DFT results

GGA-PBEsol predicts that KNaBeGeCl6 [R3] has a hole effective mass m_h* harmonically averaged over directions of 3.754 m_e.

r²SCAN predicts that GaNbTiHf [No. 99] (at the lattice parameters of HfTiNbSn) has a bulk modulus K of 87 GPa.

MN12-SX predicts that ZnCdCs2F6 [No. 225] has a computed band gap E_g of 5.71 eV.

PET-MAD-S 1.6 (machine-learned potential) predicts that Nb2Hf2B3 [No. 12] (remark: without LO-TO splitting) has an ω_max(Γ) of 606 cm^-1.

DD-r²SCANH gives C18H4Cl4N4S4 [No. 2] (remark: doubtful: the k-mesh, or the interpolation on it, may be too coarse) a computed lowest direct band-gap energy E_dir of 2.516 eV.

PET-MAD-S 1.6 (machine-learned potential) gives InIrS4 [No. 10] a min. optical phonon freq. at Γ (imag. as negative) of 40.05 cm^-1.

BEEF-vdW predicts that Ga5Co4Rh [No. 123] (uniaxial strain ε = +0.5% along [001]) has a near-Fermi-level density of states (DOS, window half-width ≈ 0.2 eV) of 0.505 states/eV per atom, a spin polarization around the Fermi energy of 32.39 % and a maximum atom-resolved spin moment of 0.278 μB.

OFR2 gives CuGeSbSe [R3m] a near-Fermi-level density of states (DOS, window half-width ≈ 0.2 eV) of 0.119 states/eV per atom.

HISS gives Sn3In3Au4 [No. 13] a near-Fermi-level density of states (DOS, window half-width ≈ 0.4 eV) of 0.334 states/eV per atom.

HSE06+D3(BJ) gives C7H3ClN2O2 [No. 2] (1.5 GPa) an average volume per atom of 11.3 A^3/atom. Experimentally, C7H3ClN2O2 (P-1) at ambient pressure has a volume of 12.91 Å³/atom (294 K, diffraction).

TASK gives GaMoF6 [No. 225] a net spin moment of 0.38 μ_B/atom.

PET-OMat-S+D3(BJ) (machine-learned potential) gives TlAgBr2Cl2 [No. 8] a G_VRH of 8.01 GPa, an isotropic Young's modulus in the Voigt–Reuss–Hill (VRH) scheme of 21.06 GPa and a Poisson's ratio (Voigt–Reuss–Hill average) of 0.314.